DFT results

| formula | space group | system | measured | method | remark | result |
|---|---|---|---|---|---|---|
| tetragonal Pb4Fe3O8I | P4/mmm, tetragonal | under 3 GPa pressure | - | PBEsol+DMFT | - | largest local d moment surviving at long times in the paramagnet 4.672 Bohr magnetons; largest instantaneous d-shell magnetic moment 4.703 Bohr magnetons |
| tetragonal MgTaPtAu | I-4m2, tetragonal | - | - | LAK | doubtful: it includes the strain energy of another functional's geometry | energy per atom referenced to the P4mm atomic arrangement 8.841 meV per atom |
| cubic ZrMnRhGe | F-43m, cubic | same cell size and shape as TiMnRhGe | - | r2SCAN meta-GGA | - | bulk modulus B_0 316 GPa |
| tetragonal Ag8Ga | I4/mmm, tetragonal | - | - | r2SCAN meta-GGA | - | V/N 17.1 A^3/atom |
| rhombohedral MgZn6S6Se | R3m, rhombohedral | - | - | EV93 | - | harmonic average of the effective mass of holes over crystal directions 0.511 m₀ |
| tetragonal Ti5W4Al | P4/mmm, tetragonal | - | - | PET-OMAD-S (machine-learned potential) | - | heat of formation -0.05 eV/atom |
| trigonal Sr3PbSn2O9 | P-3m1, trigonal | - | - | HSE06 hybrid DFT | - | length of lattice vector a 5.809 Å; cell length c 7.126 Å; ρ 6.789 g/cm^3; mean nearest-neighbour distance 2.208 Å; shortest O nearest-neighbour distance 2.027 Å; longest O bond length in the first coordination shell 2.104 Å |
| tetragonal Y4AuCd | P4/mmm, tetragonal | - | - | DFT (PBEsol) | - | bulk modulus B_0 56 GPa |
| tetragonal CSe2 | P42/mnm, tetragonal | under 4 GPa pressure | - | HLE17 | - | calculated minimum vertical band gap 1.925 eV |
| triclinic C32H30O8S2 | P-1, triclinic | under 1 GPa pressure | C32H30O8S2 (P-1): a = 5.055, b = 10.551, c = 13.479 Å (single crystal, 100 K, single-crystal X-ray diffraction, on the paper's own axes) | rVV10 | - | length of lattice vector a 4.919 Å; b lattice parameter 10.25 Å; cell length c 13.14 Å; ρ 1.563 g/cm^3; mean nearest-neighbour distance 1.163 Å; shortest C nearest-neighbour distance 1.086 Å |
| ScCsSe2O8 | P-3m1 | - | - | HSE06 hybrid DFT | - | heat of formation -1.61 eV/atom |
| monoclinic C4H9N7 | P21/m, monoclinic | - | - | HSE06+D3(BJ) | - | heat of formation -0.02 eV/atom |